Calculated properties

compound; space group; case; functional; remark; result; experimental value
KZr2Se3S; Cmcm; -; r2SCAN+rVV10; -; volume per atom 28.6 Å³/atom; -
BaThRu2Si2; Pmma; -; r2SCAN; -; volume per atom 23.3 Å³/atom; -
CsNi5Ge3; P4/mmm; -; r2SCAN+rVV10; -; volume per atom 16.8 Å³/atom; -
Pr3Ag3Sb4; I-43d; -; r2SCAN+rVV10; -; bulk modulus K 75 GPa; -
Hf19C12Te5; P3m1; -; r2SCAN; -; volume per atom 15.9 Å³/atom; -
CdZnGaAsS2; P3m1; -; r2SCAN; -; magnetization M 0.00 μB/atom; -
Sc3Al; Pm-3m; -; r2SCAN; -; calculated bandgap energy 0.00 eV; -
Ni5Zn3GaAs; R3m; (0001) face; r2SCAN; on the second side of (0001), next to Ni and Zn; r²SCAN co-adsorption energy of adjacent H2 fragments -0.22 eV; -
SbSe2; C2/m; -; r2SCAN+rVV10; -; ΔHf -0.22 eV per atom; -
ordered LaGa0.5Al0.5O3; R-3; ion: Cu, by: interstitial, directions: 1; HSE06 (on a learned potential's structures, which DFT didn't relax again where its forces were small, with any size correction from that potential's own relaxations, and in HSE06's lattice); -; HSE06 migration barrier of interstitial Cu along the lowest-energy path 0.74 eV; -
ordered Hf0.8Zr0.2C; I4/m; -; r2SCAN; -; ΔHf -1.07 eV per atom; -
Zn8In2O11; Immm; -; HSE06; -; calculated minimum direct energy gap 2.31 eV; -
KLiAgSbS4; I-4; -; r2SCAN+rVV10; -; bulk modulus K 33 GPa; -
Ni3S8; R-3; (10-11) face, slab: large; r2SCAN; -; "DFT-r2SCAN adsorption energy of atomic hydrogen -0.40 eV; r2SCAN Ead(OOH) 4.11 eV; ΔE(H*) − ΔE(OOH*) computed with r2SCAN -4.51 eV"; -
Y3Mn2Co4; I41/amd; -; r2SCAN; -; "largest atomic magnetic moment 3.26 μ_B; magnetization 0.77 T; absolute spin polarisation at the Fermi level 50 %; energy of the lowest non-ferromagnetic order relative to the ferromagnetic state 67 meV per magnetic atom"; -
ordered HfGe0.5Si0.5O4; I-4; Cu interstitial defect (Cu_i); r2SCAN, against HSE06's band edges; -; "donor ionization energy 1.70 eV; energy of the defect's acceptor level (E_VBM = 0) 4.76 eV; depth of the deepest CTL from the closest band edge 2.40 eV"; -
beta-manganese sulfide; F-43m; -; r2SCAN; -; ΔHf -1.12 eV per atom; formation enthalpy = -47.6 kcal/mol (β, sphalerite, 298 K)
SrBeSbH; P3m1; -; r2SCAN; -; volume per atom 19.2 Å³/atom; -
SrPb2S3; C2/m; (131) face; r2SCAN+rVV10; -; surface energy γ 0.41 J/m2; -
Rh4GeB; Pnma; (114) surface; r2SCAN; -; surface energy γ 1.75 J/m2; -
Tl2O (thallium(I) oxide); P-3m1; -; optB86b-vdW; -; volume per atom 23.4 Å³/atom; Tl2O (R-3m): volume = 22.51 Å³/atom (diffraction)
Li2CdTe2; P3m1; -; r2SCAN+rVV10; -; volume per atom 26.1 Å³/atom; -
Bi6RhThO8(NO3)8; Cm; (11-2) surface; r2SCAN+rVV10; perhaps lowered by a distortion; surface energy γ 0.36 J/m2; -
SrIn2P2; R-3m; -; HSE06+D3; -; volume per atom 25.1 Å³/atom; SrIn2P2 (P63/mmc): volume = 25.86 Å³/atom (90 K, diffraction)